Benchmark for Na5MnZr2F15 (Cmcm)

Volume: calculated: r²SCAN+U 13.02 Å³/atom | expt.: 13.16 Å³/atom (292 K, diffraction)